With PBE+D3(BJ), we obtain for P substituting for S (site 1 of 2) in SrLa2S2Se2 (Cc) (12.5% P) (remark: doubtful) a calculated widest DOS gap near the Fermi level E_F of 1.179 eV. Calculations on the (100) surface of NiCu2 (Immm) (6.2 Å film) with DFT (PBEsol) (remark: doubtful) yield a mean density of states in a window of roughly ±0.2 eV centred on E_F of 0.683 states/eV per atom. Calculations on MoPt2-type VPt2 with MEAM (force field) yield an average volume per atom of 14.4 Å³/atom. Experimentally, VPt2 (Immm) has a volume of 14.39 Å³/atom (diffraction). With DFT (PBE), we obtain for an O_N center (site 1 of 2) in beta-Si3N4 (1 in every 24 substituted) (remark: doubtful: it includes the strain energy of another functional's geometry) a substitution energy of 1.43 eV. Calculations on Al substituting for Ga (next to 1 Ga and 3 Se) in InGa3TeSe3 (P3m1) (1 in 12) with PBE+D3(BJ) yield a calculated widest DOS gap near the Fermi level E_F of 0.266 eV and a calculated energy gap between occupied and unoccupied states of 0.266 eV. With PET-OMat-S (machine-learned potential), we obtain for the orthorhombic Ni2Si (1 0 0) surface (4.9 Å slab) a γ_surf of 1.82 J/m2. Calculations on a two-dimensional structure of ZnI2 with GLLB-SC yield a calculated widest DOS gap near the Fermi level E_F of 4.480 eV and a calculated energy gap between occupied and unoccupied states of 4.480 eV. With DFT (PBE), we obtain for a neutral Sn vacancy (next to 2 Si and 2 Sn) in Si3GeSn2 (Imm2) (30-atom cell, from the pure elements) a ΔE_f of 0.85 eV.